Calculated properties

Q: What does mBEEF give for NiCo₃ (Pmmn, #59)?
A: The calculated energy band gap is 0.00 eV.

Task: estimate the r²SCAN+D3(BJ) result for the point defect V_Nb[0] (site 2 of 5) in Nb₅TaAs₃P₃ (Imm2, #44) (supercell size: 48 atoms, reference: pure elements) (remark: doubtful: it includes the strain energy of another functional's geometry).
Answer: formation energy 4.53 eV

Task: estimate the DFT-PBEsol result for the point defect V_Ag[0] (13-fold site) in Al₄Cu₃Ag₂Ti (Cm, #8) (30-atom supercell).
Answer: near-Fermi-level density of states (DOS, window half-width ≈ 0.4 eV) 0.526 states/eV per atom

Q: What does r²SCAN+SOC give for the point defect Ir_Pt in AlGaPt₂Sr (I4̄m2, #119) (1 in every 10 substituted) (remark: doubtful: it includes the strain energy of another functional's geometry)?
A: The ΔE_sub is 0.84 eV.

Task: estimate the DFT-HSE06 result for the point defect Nb_Ta in Ir₂Ta (Pnma, #62) (1 in every 8 substituted).
Answer: ΔE_sub 0.28 eV

Task: estimate the DFT-PBEsol result for LuB₂C₂ (P4/mbm, #127).
Answer: V/N 9.5 Å³/atom
As measured, it has a volume of 9.76 Å³/atom (diffraction).

Task: estimate the DFT-r2SCAN result for Cu₂CaSi (R3̄m, #166).
Answer: length of lattice vector a 4.088 angstrom, lattice constant c 14.83 angstrom, ρ_calc 4.531 g/cc, average distance from each atom to its closest neighbor 2.511 angstrom and shortest nearest-neighbor distance 2.393 angstrom

Q: What does DFT-HSE06 give for an AlPdBaSi₂(100) slab (I4̄m2, #119) (6.4-Å-thick slab)?
A: The calculated energy band gap is 0.00 eV.

Q: What does DFT-r2SCAN give for the point defect Ni_Al in beta-aluminium titanate (with 12.5% nickel) (remark: doubtful: the run may have ended in a false, metastable or unconverged electronic or spin state)?
A: The length of lattice vector a is 3.600 angstrom, the lattice parameter b is 9.398 angstrom, the lattice constant c is 9.699 angstrom, the mean distance between the dopant and its 6 nearest neighbours is 1.993 angstrom and the change in average atomic volume is 1.051 %.

Q: What does DFT-PBEsol give for OsNaF₆ (C2, #5)?
A: The maximum local spin moment is 2.078 μB.

Q: What does vdW-DF3-opt1 give for a ZnRhCa(010) slab (Pnma, #62) (13.1-Å-thick slab)?
A: The near-Fermi-level density of states (DOS, window half-width ≈ 0.2 eV) is 0.441 states/eV per atom.

Task: estimate the PET-OMat-S (machine-learned potential) result for Cr substituting for V in V2W (Fd-3m) (1 in 16).
Answer: ΔE_sub 0.11 eV

Q: What does DFT-r2SCAN give for a nanosheet of W₃NbTe₈?
A: The near-Fermi-level density of states (DOS, window half-width ≈ 0.4 eV) is 0.323 states/eV per atom.

Q: What does DFT-r2SCAN give for a neutral Te vacancy in Cs2TeCl4I2 (I4/mmm) (36-atom cell)?
A: The net μ_spin per cell is 4 μB and the maximum local spin moment is 0.782 μB.

Task: estimate the DFT-r2SCAN result for a Bi₂Mg₂Ba(101) slab (I4/mmm, #139) (13.2-Å-thick slab).
Answer: E_surf 0.51 J/m^2

Task: estimate the DFT-r2SCAN result for the (100) surface of Ti2NbAl5 (I4/mmm) (3.9 Å film).
Answer: workfunction 4.25 eV

Q: What does EAM (force field) give for CuNiMg₂ (Fm3̄m, #225)?
A: The V/N is 16.9 Å³/atom.

Q: What does HISS give for a wolframite-type magnesium molybdate(010) slab (P2/c, #13) (11.4-Å-thick slab)?
A: The calculated energy band gap is 5.05 eV.
When MgMoO4 (C2/m) is measured, the optical gap is 4.97 eV (the energy at which the edge's Urbach tails converge, from 100 to 500 K, by optical absorption, on a single crystal).

Task: estimate the GFN1-xTB (tight binding) result for the point defect As_Se (site 4 of 4) in ReMo₃Se₈ (Imm2, #44) (1 in every 16 substituted) (remark: doubtful: it relaxed to a cell whose proportions differ from the given one's by over 8%).
Answer: near-Fermi-level density of states (DOS, window half-width ≈ 0.4 eV) 0.233 states/eV per atom

Q: What does DFT (LDA) give for the point defect V_Ag[0] in Ag₃CoC₆N₆ (P3̄1m, #162) (supercell size: 32 atoms, reference: pure elements) (remark: doubtful: it includes the strain energy of another functional's geometry)?
A: The formation energy is 2.07 eV.

Q: What does BEEF-vdW give for the point defect V_Ru[0] (site 1 of 3) in CoRu₅MoW (Amm2, #38) (32-atom supercell)?
A: The near-Fermi-level density of states (DOS, window half-width ≈ 0.4 eV) is 0.991 states/eV per atom.

Task: estimate the DFT-r2SCAN result for the point defect Nb_U in CoUBa₂O₆ (Fm3̄m, #225) (1 in every 4 substituted) (remark: doubtful).
Answer: near-Fermi-level density of states (DOS, window half-width ≈ 0.4 eV) 0.322 states/eV per atom and electron spin polarization in an energy window around E_F -89.34 %

Task: estimate the HISS result for Sn₈PdAgNi₄ (C2/m, #12).
Answer: V/N 19.0 Å³/atom

Q: What does DFT-PBEsol give for a (112̄0) surface slab of ZnPd₂Ba₆ (~8 Å thick, indexed on the ordered crystal's axes)?
A: The length of lattice vector a is 7.467 angstrom, the lattice parameter b is 13.61 angstrom, the average distance from each atom to its closest neighbor is 3.009 angstrom and the out-of-plane distance between the outermost atoms is 6.293 angstrom.